1. OsSbS in P21/c, +3% uniaxial strain along [100]: HSE06@PBE calculated minimum direct band gap 1.904 eV; vs measured: unstrained OsSbS (P21/c): band gap 1.2 eV (powder, 300 K, handbook value)
2. TaScO4 in Cmmm, orthorhombic: r²SCAN (remark: doubtful) average electron effective mass 0.88 m0
3. ordered Zr0.25Hf0.75O2 in C222, orthorhombic: rSCAN calculated minimum direct band gap 4.801 eV
4. PtCo3Fe4 in Cmmm, orthorhombic: EAM (force field) bulk elastic modulus 213 GPa
5. Sn2CoCr in P2/m, monoclinic: GGA-PBEsol calculated band gap 0.00 eV
6. ordered Sn0.5Si0.5O2 in Cmmm, orthorhombic: HSE06@PBE calculated band gap 4.03 eV
7. ZnCdMgO3 in P3m1, trigonal: GLLB-SC average electron effective mass 0.26 m0
8. ordered In0.5Ga0.5P0.5As0.5 in P3m1, trigonal: DFT-LDA enthalpy of formation -0.26 eV per atom
9. BaAg2S2 in P-3m1: r²SCAN mean atomic volume 24.3 Å³ per atom; vs measured: volume 23.97 Å³/atom (diffraction)
10. Sn3SSeTe in P3m1, trigonal: GGA-PBEsol enthalpy of formation -0.39 eV per atom
11. wurtzite GaN in P6_3mc, hexagonal, (0001) plane strained biaxially by -0.75%: GGA-PBEsol (remark: without LO-TO splitting) top zone-centre optical mode 684 cm-1; vs measured: unstrained GaN (P63mc): highest zone-centre phonon 692 cm⁻¹ (300 K, inelastic x-ray scattering)
12. Co7Ti4Ge6 in Im-3m, cubic: GGA-PBEsol density of states N(E) averaged over approximately E_F ± 0.4 eV 0.634 states/eV per atom